DFT results

| formula | space group | system | functional | remark | computed lowest direct bandgap [eV] | measured |
|---|---|---|---|---|---|---|
| AlO6Pb2Ta | Pmm2 | - | HSE06@PBE | - | 3.025 | - |
| ordered In0.5Ga0.5Te | - | sheet | PW91 | - | 1.384 | - |
| B20 ruthenium monosilicide | - | biaxially strained by -2.25% in the (001) plane | DFT-PBE | doubtful: the gap is so narrow that the bands may be crossed or inverted | 0.276 | unstrained RuSi (P213): band gap 0.31 eV (activated resistivity) |
| WMoO6 | - | sheet | DFT-PBE | - | 2.151 | - |
| Al2As2GaP | P3m1 | under 1 GPa pressure | HSE06@PBE | - | 2.292 | - |
| Pb3HfZrSnO9 | P3m1 | - | r2SCAN+rVV10 | - | 3.478 | - |
| ordered Sn0.2Si0.8 | Cm | biaxially strained by +0.5% in the (010) plane | GLLB-SC | - | 0.822 | - |
| ordered In0.75Ga0.25As | R3m | - | DFT-HSE06 | - | 0.323 | In0.75Ga0.25As (alloy, F-43m): band gap 0.57 eV (13 K, photoluminescence) |
| InS (indium monosulfide) | Pnnm | - | SCAN | - | 2.046 | smallest direct gap 2.58 eV (orthorhombic, single crystal, 10 K, optical absorption) |
| ordered AlP0.6As0.4 | R3m | - | GW (G₀W₀@PBE) | - | 2.998 | - |
| HfSiO4 | Cmmm | -2.4% biaxial strain in the (100) plane | GW (G₀W₀@PBE) | - | 3.564 | - |
| BiKO6Ti2 | P4/mmm | with the lattice vectors of KBiHf2O6 | PBE0 | - | 3.847 | unstrained K0.5Bi0.5TiO3 (alloy, P4mm): optical gap 3.01 eV (ceramic, direct, (αhν)^2 plot, UV-visible Tauc plot) |
| 2H β-gallium(II) selenide | - | - | GW (G₀W₀@PBEsol) | - | 1.782 | smallest direct gap 1.97 eV (powder, diffuse reflectance) |
| cubic BAs | F-43m | - | GW (G₀W₀@LDA) | - | 4.201 | smallest direct gap 4.12 eV (zinc blende, 300 K, spectroscopic ellipsometry) |
| SiC (silicon carbide) | P63/mmc | under 4 GPa pressure | DFT-HSE06 | - | 1.104 | SiC (3C, F-43m) at ambient pressure: smallest direct gap 6.0 eV (298 K) |
| HfPtS4 | P2/m | biaxially strained by -3.6% in the (100) plane | optB88-vdW | - | 0.823 | - |
| ordered Sn0.125Si0.875 | Cm | [100] axis strained uniaxially by +1.5% | DFT-PBEsol | doubtful: the gap is so narrow that the bands may be crossed or inverted | 0.232 | - |
| ScPbSe2I | I-4m2 | on the lattice of ScSnSe2I | RPBE+SOC | - | 0.716 | - |
| ScPb2TaO6 | Pmm2 | - | HSEsol | - | 3.716 | - |
| CdKSb | P4/nmm | (001) biaxial strain, ε_∥ = -3%, ε_⊥ = 0 | B3LYP | - | 0.842 | - |
| O6TiZn2Zr | R3 | - | PBE0 | - | 5.253 | - |
| Ge2Si | C2/m | (001) biaxial strain, ε_∥ = +1%, ε_⊥ = 0 | DFT-PBE | - | 0.777 | - |
| As2Se3 (arsenic selenide) | C2/m | biaxially strained by +1.5% in the (100) plane | HSE06@PBE | - | 1.064 | unstrained As2Se3 (phase not stated): smallest direct gap 2.0 eV (single crystal, 300 K, optical absorption) |
| ordered InSe0.25S0.75 | Pm | applied [001]–[010] shear of +3.6% | DFT-PBE | doubtful: it relaxed to a cell whose proportions differ from the given one's by over 8% | 1.618 | - |
| Ag2I3Rb | Cmcm | - | HSE06@PBE | - | 3.176 | - |
| Ga3InS2Se2 | P3m1 | biaxially strained by +3% in the (0001) plane | HSE06@PBE | - | 1.001 | - |
| HfS2Se2Zr | Pm | [010] axis strained uniaxially by +0.8% | GW (G₀W₀@PBE) | - | 1.260 | - |
| PbS2Sn | P4/nmm | with the lattice vectors of SnPbSe2 | PBE0 | - | 1.575 | - |
| AlBN2 | P-4m2 | biaxially strained by -1.2% in the (001) plane | GW (G₀W₀@PBEsol) | - | 4.659 | - |
| wurtzite beryllium telluride | - | biaxially strained by -0.75% in the (0001) plane | HSE06@PBE | - | 3.674 | unstrained BeTe (F-43m): smallest direct gap 4.1 eV (298 K) |
| Na2TeO3 | Pma2 | - | HSE06@PBE | - | 4.415 | - |
| Sr2BiTaO6 | Pmm2 | at 8 GPa | DFT-HSE06 | - | 3.063 | - |